DFT results

Compound & Symmetry & System & Method & Remark & Result & observed \\
\hline
HfSi4C5 & No. 82 & (100) facet, 14.1 Å thick film & r2SCAN meta-GGA & - & ionization energy 5.2 eV & - \\
tetragonal SrTiO3 & - & - & r2SCAN+rVV10 & - & calculated band gap 2.3 eV & band gap 3.22 eV (perovskite, single crystal, 8 K, photoluminescence) \\
EuPd2Si2 & No. 139 & - & MACE-MPA-0 (machine-learned potential) & - & volume 18 Å³/atom & - \\
HfSSe & P3m1 & sheet, 3 layers & PBE+D3(BJ) & - & mean distance to the nearest neighbour 2.585 Å; height between the outermost atoms 14.94 Å; mean spacing of the layers 5.944 Å & - \\
TaW2Mo2C5 & P3m1 & Nb substituting for W (site 1 of 2), 1 in 8 & DFT (PBEsol) & - & substitution energy 0.2 eV & - \\
NiZnSn2 & P-3m1 & (10-10) surface, 7.2 Å film & DFT (PBEsol) & - & surface energy 1.0 J/m2 & - \\
MoSeS & - & 2D slab & DFT (PBE) & doubtful & ionization energy 5.7 eV & - \\
TiSiO4 & No. 5 & Hf at the Ti position (HfTi), 1-in-6 replacement & DFT (PBEsol) & doubtful & substitution energy -0.5 eV & - \\
GeSe & - & 2D slab & HSEsol & - & calculated widest gap near the Fermi level 1.327 eV; calculated gap between filled and empty levels 1.327 eV & - \\
In4GaP3Sb2 & No. 160 & - & PET-MAD-S 1.6 (machine-learned potential) & - & elastic constant C44 24.36 GPa; Poisson's ratio (Hill average) 0.296; Vickers hardness (empirical estimate) 3.839 GPa; longitudinal speed of sound in a polycrystal 4.146 km/s; transverse speed of sound in a polycrystal 2.231 km/s; elastic Debye temperature 243.8 K & - \\
MnP-type NiSi & No. 62 & (100) facet, 13.0 Å thick film & DFT (PBE) & - & mean distance to the nearest neighbour 2.286 Å; distance between the film's outermost nuclei 12.09 Å; shortest distance between two atoms 2.240 Å & - \\
HfPtSi & No. 62 & Ni at the Pt position (NiPt), 1-in-8 replacement & DFT (PBE) & - & lattice constant a 6.575 Å; lattice constant b 3.888 Å; lattice constant c 7.535 Å; mean distance from the doped site to its 4 nearest neighbours 2.426 Å; change in volume per atom -1.106 % & - \\
LiNaClBr & R3m & S substituting for Br, under -1.5% of biaxial strain in the (0001) plane, 1 in 7 & HSE06 hybrid DFT & - & calculated widest gap near the Fermi level 4.532 eV; calculated gap between filled and empty levels 0.000 eV; net spin moment of the cell 1 μB; largest spin moment on one atom 0.567 μB & - \\
SnGe5N8 & No. 82 & - & MACE-MPA-0 (machine-learned potential) & - & formation energy 0.0 eV/atom & - \\
Y2O3 & No. 167 & (0001) facet, 7.6 Å thick film & DFT (PBE) & - & ionization energy 4.0 eV & - \\
FeCo3Ni4B4 & No. 38 & - & vdW-DF-cx & doubtful: it includes the strain energy of another functional's geometry & energy of mixing from FeNiB and CoNiB in the Fmmm structure 4.019 meV/atom & - \\
WMo6C7 & No. 187 & vanadium at the Mo position (site 1 of 3), 5.56% V substitution & DFT (PBE) & - & density of states within about 0.4 eV of the Fermi level 0.250 states/eV per atom & - \\
Hf3SSe5 & No. 8 & - & optB88-vdW & - & calculated widest gap near the Fermi level 0.472 eV; calculated gap between filled and empty levels 0.472 eV & - \\
CdMnTi2O6 & No. 7 & neutral vacancy on the O sublattice (VO) (site 3 of 6), 40-atom simulation cell & DFT (PBEsol) & not the ground state & mean outward shift of the defect site's first shell of neighbours -0.033 Å; largest shift of a host atom 0.523 Å & - \\
AlGaP2 & No. 115 & neutral vacancy on the Ga sublattice (VGa) (site 2 of 2), vs. pure elements, 24 atoms/cell & PET-OMat-S (machine-learned potential) & - & formation energy 4.3 eV & - \\
VWSi4 & No. 12 & (110) facet, 11.9 Å thick film & DFT (PBE) & - & work function 4.9 eV & - \\
Ag & - & thin (0001)-oriented layer, approximately 14 Å thick, with Rh on the outermost Ag sites & PW91 & - & work function 5.3 eV & - \\
Ta3Mo3Al2C4 & P3m1 & Si substituting for Al (site 1 of 2), 25% Si & DFT (PBEsol) & - & density of states within about 0.4 eV of the Fermi level 0.508 states/eV per atom & - \\
Ti3WAl8 & No. 38 & vanadium at the Ti position (site 2 of 3), 1-in-9 replacement & DFT (PBEsol) & - & density of states within about 0.4 eV of the Fermi level 0.536 states/eV per atom & - \\
TiSiC2 & No. 160 & neutral vacancy on the Ti sublattice (VTi), vs. pure elements, 28 atoms/cell & RPBE & doubtful: it includes the strain energy of another functional's geometry & formation energy 7.1 eV & - \\
NaNCO & R3m & - & HSE06@PBE & - & calculated smallest direct gap 6.133 eV & - \\
galena (PbS) & - & - & DFT-LDA & doubtful & longitudinal speed of sound in a polycrystal 3.765 km/s; transverse speed of sound in a polycrystal 2.125 km/s; elastic Debye temperature 242.5 K & longitudinal speed of sound 3450 m/s (300 K, ultrasonic pulse-echo), transverse speed of sound 1840 m/s (cubic, 298 K), Debye temperature 229 K (rock salt, 300 K) \\
zincblende InSb & No. 216 & (110) facet, 14.1 Å thick film & DFT (PBE) & - & surface energy 0.4 J/m2 & - \\
Sn2S2SeTe & No. 1 & As at the S position (AsS) (site 4 of 4), 1-in-8 replacement & r2SCAN+D3(BJ) & - & substitution energy 1.7 eV & - \\
SnSi5N8 & No. 6 & - & PET-OMat-S (machine-learned potential) & - & bulk modulus 176 GPa & - \\
SnSi2HfO8 & No. 47 & - & MACE-MPA-0 (machine-learned potential) & - & formation energy -2.6 eV/atom & - \\
W2MoSi6 & Fmmm & (001) surface, 6.8 Å film & DFT-LDA & - & density of states within about 0.2 eV of the Fermi level 0.699 states/eV per atom & - \\